Computed values

With AM05, we obtain for Cl3Sb (P6_3, #173) (remark: doubtful: it relaxed to a cell whose proportions differ from the given one's by over 8%) a volume of 39.1 Å³/atom.

With rigid-ion Morse (force field), we obtain for ordered Mg0.4Zn0.6O (R3m, #160) a volume of 11.8 Å³/atom.

With LDA, we obtain for SiGe (Ama2) (-1.6% uniaxial strain along [100]) a volume of 20.4 Å³/atom.

In the lab, NiSb (P63/mmc) shows a volume of 17.28 Å³/atom (diffraction). Calculations on NiSb (Fm-3m) with rSCAN yield a volume of 17.7 Å³/atom.

Calculations on AlN3P2 (P-6m2, #187) with PBE+D3(BJ) yield a volume of 11.6 Å³/atom.

Calculations on ordered K0.5Na0.5TaS3 (P4/mmm, #123) (at 8 GPa) with PET-OMat-S (machine-learned potential) yield a volume of 21.0 Å³/atom.

As measured, Sb (Pm-3m) has a volume of 31.55 Å³/atom (diffraction). Calculations on Sb (Pm-3m, #221) with PET-OMAD-S (machine-learned potential) yield a volume of 28.7 Å³/atom.

Measurements on NNb (P63/mmc) find a volume of 10.55 Å³/atom (diffraction). Calculations on anti-NiAs-type NNb with GGA-PBE yield a volume of 10.9 Å³/atom.